DFT results

Q: What does LDA give for Nb₄Si₄TaTi [P4/m, #83]?
A: The D(E) averaged from about 0.4 eV below to about 0.4 eV above EF is 0.526 states/eV per atom.

Task: estimate the HSE06 result for monoclinic wolframite scandium niobate (under uniaxial strain of -2% in the [001] direction).
Answer: volume 11.5 Å^3/atom

Q: What does PET-MAD-S 1.6 (machine-learned potential) give for Ge₂TiV₂W [P4mm, #99] (remark: doubtful: the cell is unstable against strain in DFT)?
A: The elastic stiffness coefficient c44 is 75.79 GPa and the ν_VRH is 0.372.

Task: estimate the PET-OMat-S (machine-learned potential) result for chalcopyrite cadmium germanium phosphide [I4̄2d, #122] (under uniaxial strain of -1.5% in the [001] direction).
Answer: E(ε) − E(0) 0.867 meV atom⁻¹ and stress along the uniaxial loading direction (positive for tension) -0.800 GPa

Task: estimate the rVV10 result for 3R-niobium diselenide.
Answer: volume 22.8 Å^3/atom
Experimentally, it has a volume of 21.62 Å³/atom (diffraction).

Q: What does PBEsol give for O₂RbSc [P6₃/mmc, #194] (+2% strain along the [11̄00] axis, no transverse cell relaxation)?
A: The computed band gap Eg is 3.39 eV.

Task: estimate the PBEsol+DMFT result for D1a Ni₄W (under uniaxial strain of -2% in the [100] direction).
Answer: maximum long-time d-shell magnetic moment in the paramagnetic phase 0.098 μB, largest instantaneous d-shell moment m_inst 1.043 μB and QP mass enhancement 1.375

Task: estimate the r²SCAN result for ordered Sn₀.₃₇₅Ge₀.₃₇₅Si₀.₂₅ [R3m, #160].
Answer: D(E) averaged from about 0.2 eV below to about 0.2 eV above EF 0.133 states/eV per atom